Calculations on C₂ZnN₂ (space group No. 122) (at 8 GPa) with r²SCAN+D3(BJ) yield a volume per atom of 13.2 Å3/atom.
With GGA-PBEsol, we obtain for Mg₂ZnAl (space group No. 38) a volume per atom of 18.6 Å3/atom.
With PBEsol+D3(BJ), we obtain for CBrN (space group P4/nmm) (at 1.5 GPa) a volume per atom of 18.6 Å3/atom.
Calculations on Fe2Co3Cu3 (space group P-4m2) (-1% uniaxial strain along [110]) with PET-OMat-S (machine-learned potential) yield a volume per atom of 11.4 Å3/atom.
Calculations on Ta₆W₅Nb (space group No. 71) (ε_biax = -0.5% in the (001) plane) with GGA-PBEsol yield a volume per atom of 16.6 Å3/atom.
With rev-vdW-DF2, we obtain for simple cubic As a volume per atom of 20.2 Å3/atom. When As (R-3m) is measured, the volume is 21.33 Å³/atom (78 K, diffraction).
With HSE06+D3(BJ), we obtain for C₁₀H₁₂Cl₂AgN₄O₂ (space group No. 2) (at 3 GPa) a volume per atom of 9.1 Å3/atom.
Calculations on Co₂Ru₄Ni₆Cu₃ (space group No. 12) ([010] axis strained uniaxially by -1.5%) with PET-OMat-S (machine-learned potential) yield a volume per atom of 11.8 Å3/atom.
With PET-OMat-S (machine-learned potential), we obtain for TiMnPt₂ (space group No. 123) a volume per atom of 14.3 Å3/atom.
Calculations on C₈H₁₀P₂ (space group No. 14) (at 2 GPa) with r²SCAN+D3(BJ)-ATM yield a volume per atom of 9.4 Å3/atom.
With MACE-MPA-0 (machine-learned potential), we obtain for Ti3B2O (space group C2/m) a volume per atom of 10.8 Å3/atom.
Calculations on Mg₃BeN₂O (space group No. 123) with r²SCAN yield a volume per atom of 10.2 Å3/atom.
With r²SCAN+D3(BJ), we obtain for Sb₃S₃O₂ (space group No. 139) (ε_biax = -4.5% in the (001) plane) a volume per atom of 17.8 Å3/atom.
Calculations on In₂Te₅(II) with r²SCAN+rVV10 yield a volume per atom of 35.1 Å3/atom. Experimentally, it has a volume of 35.19 Å³/atom (diffraction).
Calculations on Sn₃Si₂GeN₈ (space group No. 8) (at 2.5 GPa) with GGA-PBEsol yield a volume per atom of 10.9 Å3/atom.
With HSE, we obtain for Lu₄Pd₅In (space group No. 123) a volume per atom of 19.9 Å3/atom.
Calculations on RbGeO (space group No. 139) (at 2 GPa) with GGA-PBEsol yield a volume per atom of 23.6 Å3/atom.
Calculations on Ru₂Co₃Si₁₀ (space group No. 166) with AM05 yield a volume per atom of 13.4 Å3/atom.
Calculations on Na₂Zn₂BiAs (space group No. 115) with r²SCAN yield a volume per atom of 23.5 Å3/atom.
With PET-OMat-S (machine-learned potential), we obtain for Nb₂TaVPb₄Sb₄ (space group No. 107) a volume per atom of 23.6 Å3/atom.
With MACE-MPA-0 (machine-learned potential), we obtain for PdZnO₂ (space group No. 166) a volume per atom of 12.2 Å3/atom.
With MACE-MPA-0 (machine-learned potential), we obtain for AgSn2Se3 (space group C2/m) (C2/m order) a volume per atom of 24.9 Å3/atom.
Calculations on Ge₅Si₄C (space group No. 44) (ε_biax = -0.5% in the (001) plane) with SevenNet-l3i5 (machine-learned potential) yield a volume per atom of 19.6 Å3/atom.
Calculations on VPtS3Se (space group Pm) with r²SCAN+rVV10 yield a volume per atom of 19.2 Å3/atom.